PBE+D3 gives cubic perovskite CsCdF3 in Pm-3m (+3.6% uniaxial strain along [001]) an electron effective mass of 0.39 electron masses. DFT (PBE) predicts that O₄TiV in Cmmm, orthorhombic (at the lattice parameters of TiNbO₄) has a density of states within about 0.2 eV of the Fermi level of 0.519 states/eV per atom, a spin polarisation near the Fermi level of 99.98 % and a largest spin moment on one atom of 0.833 μB. DFT (PBE) gives NaLiTa2O6 in R32 a shear modulus (Hill average) of 86.83 GPa, a Young's modulus (Hill average) of 215.5 GPa, an elastic constant C11 of 261.6 GPa, an elastic constant C12 of 51.20 GPa and an elastic constant C13 of 90.27 GPa. PET-OMat-S (machine-learned potential) predicts that Co₃Pd₃Pt₂ in P4mm, tetragonal has an elastic constant C44 of 95.76 GPa, a Poisson's ratio (Hill average) of 0.307, a longitudinal speed of sound in a polycrystal of 4.529 km/s, a transverse speed of sound in a polycrystal of 2.388 km/s and an elastic Debye temperature of 331.0 K. DFT (PBE) gives B20 NiSi in P213 (+1.5% uniaxial strain along [110]) a density of 6.223 g/cm³, a mean distance to the nearest neighbour of 2.370 Å, a shortest distance from Si to its first shell of neighbours of 2.360 Å, a longest distance from Si to its first shell of neighbours of 2.465 Å and a mean transverse strain of -0.582 %. Experiment gives unstrained NiSi (Pnma) a density of 5.93 g/cm³. DFT (PBEsol) predicts that face-centered cubic gold (pressurized to 8 GPa) has a density of states within about 0.2 eV of the Fermi level of 0.275 states/eV per atom, a mean Fermi velocity of 13.59 10⁵ m/s, a Drude plasma energy (mean over directions) of 9.128 eV and a resistivity times mean free path, ρλ (mean over directions) of 8.133 10⁻¹⁶ Ω m². Experiment gives Au (Fm-3m) at ambient pressure a plasma energy of 9 eV (Drude, interband term separate). DFT (LDA) gives Ge₃Ni₄Si in Pm, monoclinic (biaxial ε∥ = -1.6%, (100) plane) a density of states within about 0.2 eV of the Fermi level of 0.268 states/eV per atom, an energy relative to the unstrained cell of 4.684 meV/atom and a mean in-plane stress, positive in tension of -3.337 GPa. WC gives RhCo in Cmmm a theoretical band gap of 0.00 eV. PBE+D3(BJ) predicts that CsRbSnBr6 in F-43m (remark: without LO-TO splitting) has a highest zone-center phonon of 203 cm⁻¹. PET-MAD-S 1.6 (machine-learned potential) gives 10H-ZnS in P63mc (+1.6% biaxial strain in the (10-10) plane) an energy relative to the unstrained cell of 4.274 meV/atom and a mean in-plane stress, positive in tension of 2.127 GPa. DFT (PBEsol) predicts that MoNNb in P3m1, trigonal has a volume of 12.7 Å³ per atom. DFT (r2SCAN) gives AlInSb₆Sc₂Y₂ in P2/m, monoclinic a mean distance from the Sb site to its 6 nearest neighbours of 3.017 Å. DFT (PBE) gives CrN₂Na in I-42d, tetragonal a lattice constant a of 5.119 Å, a lattice constant c of 8.258 Å, a density of 3.162 g/cm³, a mean distance to the nearest neighbour of 1.958 Å, a shortest distance from Cr to its first shell of neighbours of 1.777 Å and a longest distance from Cr to its first shell of neighbours of 1.777 Å. DFT (PBEsol) predicts that Pb₃Sr in Pm-3m, cubic (biaxial ε∥ = -2%, (001) plane) (remark: doubtful) has a density of states within about 0.2 eV of the Fermi level of 0.418 states/eV per atom, a mean Fermi velocity of 4.902 10⁵ m/s and an energy relative to the unstrained cell of 4.498 meV/atom. WC predicts that Ag₂BiCu₇Sn₂ in P3m1, trigonal has a volume of 15.6 Å³ per atom. PET-MAD-S 1.6 (machine-learned potential) gives cubic Laves phase Al₂Lu in Fd-3m, cubic (biaxial ε∥ = -0.75%, (001) plane) an energy relative to the unstrained cell of 1.448 meV/atom and a mean in-plane stress, positive in tension of -1.577 GPa. PW91 predicts that lanthanum aluminium oxide in I4/mcm, tetragonal ([110], [001] shear strain component = +1.5%) (remark: doubtful) has a hole mass (harmonic mean over directions) of 1.450 m_e. MACE-MPA-0+D3(BJ) (machine-learned potential) gives Cu₂GaInO₄ in P-3m1, trigonal ([0001] axis strained uniaxially by +0.5%) (remark: without LO-TO splitting) a highest zone-center phonon of 670 cm⁻¹. DFT (LDA) gives elemental selenium in P3₁21, trigonal (biaxial ε∥ = -3%, (0001) plane) an energy relative to the unstrained cell of 8.255 meV/atom and a mean in-plane stress, positive in tension of -1.735 GPa. PBE+D3(BJ) predicts that MgO₂Zn in P3m1, trigonal (pressurized to 4 GPa) has a volume of 11.6 Å³ per atom. SevenNet-l3i5 (machine-learned potential) predicts that silicon(IV) oxide in I4/mmm, tetragonal has a volume of 17.8 Å³ per atom. Experimentally, SiO2 (P3221) has a volume of 13.03 Å³/atom (diffraction). DFT (PBEsol) predicts that Ba₂CuHgO₄ in P4/mmm, tetragonal ([100] axis strained uniaxially by +1%) has a volume of 17.9 Å³ per atom. DFT (r2SCAN) gives Ge₇SeTe₆ in R3, rhombohedral (biaxial ε∥ = -2.4%, (0001) plane) a volume of 27.1 Å³ per atom. PBEsol+D3(BJ) predicts that cesium strontium chloride in Cmcm, orthorhombic (remark: doubtful: it relaxed to a cell whose proportions differ from the given one's by over 8%) has an electron effective mass of 0.66 electron masses. PET-MAD-S 1.6 (machine-learned potential) predicts that Mg₂O₆SiTi in R3, rhombohedral (biaxial ε∥ = +1.6%, (10-10) plane) has a volume of 9.7 Å³ per atom. DFT (PBEsol) gives Ga₃O₆Sc in R32, rhombohedral an energy relative to the R3 order with 50% unlike pairs of 0.533 meV/atom. DFT (LDA) predicts that KAu2Br3 in Cmcm has an electron effective mass of 0.84 electron masses. EAM (force field) predicts that A15 Mo3Pt in Pm-3n (-2.4% uniaxial strain along [111], other dimensions held) has an energy relative to the unstrained cell of 10.96 meV/atom and a uniaxial stress, positive in tension of -9.131 GPa. DFT (PBEsol) gives Cs₂MnS₂ in Ibam, orthorhombic ([001] axis strained uniaxially by +1.5%) a longest distance from Cs to its first shell of neighbours of 4.012 Å and a mean transverse strain of -0.386 %. DFT (PBE) predicts that SnGe4Pb in P21 has a volume of 29.4 Å³ per atom. DFT (LDA) gives AlIn₃N₆Sc₂ in C2/m, monoclinic ([100], [010] shear strain component = +3.38%) a hole mass (harmonic mean over directions) of 0.489 m_e, an energy relative to the unstrained cell of 5.530 meV/atom and a shear stress of 4.701 GPa. DFT (PBEsol) gives Zn3Ag5 in Pm a density of 9.785 g/cm³, a mean distance to the nearest neighbour of 2.710 Å, a lattice constant a of 6.471 Å, a lattice constant b of 2.863 Å, a lattice constant c of 6.740 Å and a β of the conventional cell of 92.06 °.